Simulation summary

crystal	symmetry	system	functional	result	observed
CV₃Zr₃	Fd-3m, #227	point defect N_C, 1 in 4	r2SCAN	lattice constant a 12.19 Å; mean distance from the doped site to its 6 nearest neighbours 2.277 Å; change in volume per atom -0.663 %	-
WO3	P4/nmm	Li substituting for W, 1 in 8	r2SCAN	lattice constant a 5.359 Å; lattice constant c 3.927 Å; mean distance from the doped site to its 6 nearest neighbours 1.958 Å; change in volume per atom 0.623 %	-
GeSc₂SiV₂	P4mm, #99	-	PBEsol	lattice constant a 3.707 Å; lattice constant c 7.136 Å	-
HfS₂Se₂Ta	-	2D sheet	r2SCAN	lattice constant a 3.557 Å; lattice constant b 6.193 Å; mean distance to the nearest neighbour 2.529 Å; height between the outermost atoms 3.272 Å; mean distance from Se to its 3 nearest neighbours 2.630 Å	-
RuCo5	P-3m1	Ir substituting for Co (site 4 of 5), 10% Ir	r2SCAN	lattice constant a 2.585 Å; lattice constant c 24.31 Å; mean distance from the doped site to its 12 nearest neighbours 2.600 Å; change in volume per atom 3.405 %	-
Ba₂IrO₆Sc	Fm-3m, #225	-	r2SCAN	lattice constant a 8.145 Å	a = 8.145 Å (powder, 295 K, combined synchrotron X-ray and neutron Rietveld refinement)
Ti4Cr2C3N3	P3m1	-	r2SCAN	lattice constant a 3.023 Å; lattice constant c 14.55 Å	-
K2PdH6	Fm-3m	-	HSE06	lattice constant a 8.193 Å; density 2.303 g/cm³; mean distance to the nearest neighbour 1.913 Å; mean distance from K to its 12 nearest neighbours 2.928 Å	-
Ir₂Pt	P-3m1, #164	point defect Ni_Pt, 1 in 9	r2SCAN	lattice constant a 2.734 Å; lattice constant c 6.677 Å; mean distance from the doped site to its 12 nearest neighbours 2.715 Å; change in volume per atom -1.072 %	-
IrW₃	Pm-3n, #223	-	r2SCAN	lattice constant a 4.998 Å; density 19.79 g/cm³; mean distance to the nearest neighbour 2.573 Å; mean distance from Ir to its 12 nearest neighbours 2.794 Å	-
tetragonal BaMoO₄	-	point defect Ti_Mo, 1 in 4	HSE06	lattice constant a 5.643 Å; lattice constant c 12.84 Å; mean distance from the doped site to its 4 nearest neighbours 1.830 Å; change in volume per atom 0.977 %	-
H₃NO₆Sr₂	P-62m, #189	-	HSE06	lattice constant a 6.637 Å; lattice constant c 3.566 Å	a = 6.604, c = 3.558 Å (single crystal, single-crystal X-ray diffraction)
FeKO₂	I-42d, #122	point defect Ag_K, 1 in 8	HSE06	lattice constant a 5.544 Å; lattice constant c 8.142 Å; mean distance from the doped site to its 4 nearest neighbours 2.556 Å; change in volume per atom -1.797 %	-
ordered PbS₀.₆₂₅Se₀.₃₇₅	P2/m, #10	-	r2SCAN	lattice constant a 7.420 Å; lattice constant b 8.551 Å; lattice constant c 7.420 Å	-
Cs₂NaO₄V	P2₁/m, #11	-	r2SCAN	lattice constant a 6.054 Å; lattice constant b 6.165 Å; lattice constant c 8.318 Å	a = 8.399, b = 6.247, c = 6.148 Å (diffraction, on the paper's own axes)
PtSe₄Sn	C2/m, #12	point defect Bi_Se (next to 2 Pt and 1 Sn), 1 in 24	r²SCAN+D3(BJ)	lattice constant a 11.69 Å; lattice constant b 3.809 Å; lattice constant c 6.550 Å; mean distance from the doped site to its 3 nearest neighbours 2.797 Å; change in volume per atom 0.625 %	-